First-principles data

| formula | space group | case | expt. | method | remark | result |
|---|---|---|---|---|---|---|
| gallium phosphide GaP | - | (110) face, thickness t = 17.3 Å | ionisation energy = 6.01 eV ((110) face) | rSCAN | - | IP 5.64 eV |
| sulvanite-type Cu3TaS4 | P-43m | As substituting for S, 12.5% As | undoped Cu3TaS4 (P-43m): band gap = 2.83 eV (powder, optical spectroscopy) | AM05 | - | calculated widest DOS gap near the Fermi level E$_F$ 1.667 eV; calculated energy separation between the highest filled and lowest empty states 0.000 eV |
| FeTaO4 | P21/c | - | FeTaO4 (P42/mnm): ordered moment = 2.96 μB (for Fe, 77 K) | GGA-PBEsol | not the ground state | N(E) within ~0.4 eV of E$_F$ 0.434 states/eV per atom; spin polarisation near the Fermi level -50.41 %; largest on-site spin moment 3.936 μB |
| orthorhombic titanium oxide TiO$_2$ | C222$_1$, #20 | neutral titanium vacancy, 36-site supercell | undoped TiO2 (phase not stated): band gap = 3.05 eV (above 800 K) | HSEsol | doubtful | calculated widest DOS gap near the Fermi level E$_F$ 1.833 eV |
| tin sulfide SnS$_2$ | - | nanosheet | - | HSE06 | - | conduction band minimum below the vacuum level 4.91 eV |
| orthorhombic Ti-Hg-Sn compound Ti$_2$HgSn | Pmmm, #47 | - | - | GGA-PBEsol | - | N(E) within ~0.4 eV of E$_F$ 0.829 states/eV per atom; G$_{VRH}$ 53.49 GPa; Hill-averaged Young's modulus 139.4 GPa; Voigt-Reuss-Hill Poisson ratio ν$_{VRH}$ 0.303 |
| orthorhombic Pt-Ni-Zn compound PtNiZn$_2$ | Pmmm, #47 | (110) face, thickness t = 8.6 Å | - | GGA-PBEsol | - | N(E) within ~0.2 eV of E$_F$ 0.395 states/eV per atom |
| Nb | - | (110) face, thickness t = 7.0 Å | bulk Nb (Im-3m): band gap = 0 eV (a metal, no gap) | revPBE | - | calculated bandgap energy 0.00 eV |
| trigonal TaMoS$_2$Se$_2$ | P3m1, #156 | neutral selenium on the molybdenum site, 24-atom cell, chemical potentials of the pure elements | - | PET-OMAD-S (machine-learned potential) | doubtful: it includes the strain energy of another functional's geometry | ΔE$_f$ 4.83 eV |
| rhombohedral ordered Cd$_{0.5}$Mg$_{0.5}$S$_{0.5}$Se$_{0.5}$ | R3m, #160 | - | - | GGA-PBEsol | - | formation energy from the elements -0.95 eV/atom |
| orthorhombic magnesium iron fluoride Mg$_3$FeF$_8$ | Cmmm, #65 | - | - | r²SCAN | - | largest on-site spin moment 3.616 μB |
| SnSi2Ge3 | I-4m2 | (100) surface, 8.1 Å film, hydrogen-capped | - | PBE0@PBE | - | calculated smallest valence-to-conduction band gap at the same k-point 2.164 eV |
| rhombohedral InBP$_2$ | R3m, #160 | neutral indium vacancy, 28-site supercell | - | GGA-PBE | - | N(E) within ~0.4 eV of E$_F$ 0.172 states/eV per atom |
| cubic La-Mg compound La$_3$Mg | Pm$\bar{3}$m, #221 | (111) face, thickness t = 11.6 Å | - | GGA-PBE | - | N(E) within ~0.2 eV of E$_F$ 1.461 states/eV per atom |
| tetragonal Sc-Ag compound ScAg$_2$ | I4/mmm, #139 | (001) face, thickness t = 4.5 Å | - | optB88-vdW | - | N(E) within ~0.2 eV of E$_F$ 0.831 states/eV per atom |
| NaCl-type LiI | - | (110) face, thickness t = 10.5 Å | LiI (Fm-3m): ionisation energy = 7.3 eV (photoemission threshold) | HSE06@PBE | - | IP 6.28 eV |